Calculated properties

ScAl3N4 (space group Amm2), (011) surface
functional: r2SCAN meta-GGA
remark: may be polar
surface energy: 2.57 J/m2

TaPd12Sn3 (space group P4/mmm, no. 123), (0 0 1) slab
functional: RPBE
surface energy: 1.05 J/m2

Ti4CH3 (space group R-3m, no. 166), (0001) slab
functional: RPBE
energy of nitrogen adsorption with the revised Perdew–Burke–Ernzerhof (RPBE) functional: -2.96 eV

Hf4C3N (space group I4/mmm, no. 139)
functional: r2SCAN meta-GGA
mean atomic volume: 12.3 Å³/atom

Bi3GaNb12O36 (space group Cm)
functional: r²SCANh
total magnetic moment per atom: 0.00 Bohr magnetons per atom

CaPt2Zn2 (space group I4/mmm, no. 139)
functional: r²SCAN+rVV10
elongation of the crystal's equilibrium form: 1.23
flatness of the minimum-surface-energy crystal shape: 1
weighted surface energy of the Wulff shape: 1.403 J/m2
E_form (5 nm NP): -0.530 eV atom⁻¹
sphericity of the Wulff shape: 0.94

sodalite-type Sr4Al6O12Se, (3 2 1) slab
functional: r2SCAN meta-GGA
remark: may be polar
surface energy: 1.33 J/m2

Ni3RhSi4 (space group P21/m, no. 11), (0 1 2) slab, spin polarization neglected
functional: RPBE
surface energy: 1.34 J/m2

Ag2HgSiSe3S (space group Cm, no. 8), interstitial Cu atom
functional: r²SCAN+rVV10, against HSE06's band edges
donor CTL below the CB minimum: 0.12 eV
acceptor level position above E_v: 1.10 eV
distance of the deepest charge transition level from the closer band edge: 0.12 eV

wolframite-type MgWO4 (space group P2/c)
functional: r²SCAN0
calculated lowest direct bandgap: 6.16 eV
volumetric mass density: 7.02 g/cm³
decomposition energy (negative if stable): -103 meV atom⁻¹
measured: band gap = 4.06 eV (wolframite, direct, optical absorption), density = 6.8 g/cm³ (monoclinic)

Cs2TiCl6 (space group Fm-3m)
functional: r²SCAN+rVV10
total magnetic moment per atom: 0.00 Bohr magnetons per atom

Ir7Al (space group Fm-3m, no. 225)
functional: r2SCAN meta-GGA
rigidity modulus: 203 GPa
Young's modulus E: 508 GPa

MgGa2SiN4 (space group Pmn21, no. 31), (1 1 0) slab, against: TiO2
functional: band alignment (HSE06, as a correction to r²SCAN+rVV10)
remark: about 0.8 eV less on a face of like energy
HSE06 electron injection barrier from rutile TiO2 at the most stable facet: 3.62 eV

Li4PtIn (space group P6/mmm, no. 191)
functional: r2SCAN meta-GGA
volumetric mass density: 6.05 g/cm³
decomposition energy (negative if stable): -3 meV atom⁻¹
E_coh per atom: 2.86 eV atom⁻¹
Fermi-level density of states: 0.34 per eV per atom

MgZr8 (space group Cmcm, no. 63), (3 3 1) slab
functional: GGA-PBEsol
surface energy: 1.65 J/m2

Ba4Ir2O9 (space group P-3m1, no. 164), neutral O monovacancy
functional: r2SCAN meta-GGA
change in net magnetic moment per vacancy: 0.00 μ_B

MgSn2O3 (space group R-3, no. 148), (0001) slab
functional: r2SCAN meta-GGA
surface energy: 0.01 J/m2

Ti5Al2Sn (space group I4/mmm)
functional: r2SCAN meta-GGA
rigidity modulus: 70 GPa
Young's modulus E: 175 GPa

sodium bismuth sulfide (space group R-3m, no. 166)
functional: DD-RSH-CAM with spin-orbit coupling
calculated E_g^dir − E_g (DD-RSH-CAM): 0.08 eV

Cs2MgF4 (space group I4/mmm, no. 139)
functional: HSE06 hybrid DFT
calculated E_g: 8.45 eV

In3AsS2 (space group Pmma)
functional: r2SCAN meta-GGA
total magnetic moment per atom: 0.00 Bohr magnetons per atom

Mn2Ru3Al4 (space group P-3m1, no. 164)
functional: r2SCAN meta-GGA
volumetric mass density: 7.06 g/cm³
decomposition energy (negative if stable): 152 meV atom⁻¹
E_coh per atom: 4.88 eV atom⁻¹
Fermi-level density of states: 0.25 per eV per atom

Co2TaAl (space group Fm-3m)
functional: r2SCAN meta-GGA
total magnetic moment per atom: 0.50 Bohr magnetons per atom
measured: saturation moment per atom = 0.375 μB

LiAg3In (space group R-3m, no. 166)
functional: r2SCAN meta-GGA
compression modulus: 70 GPa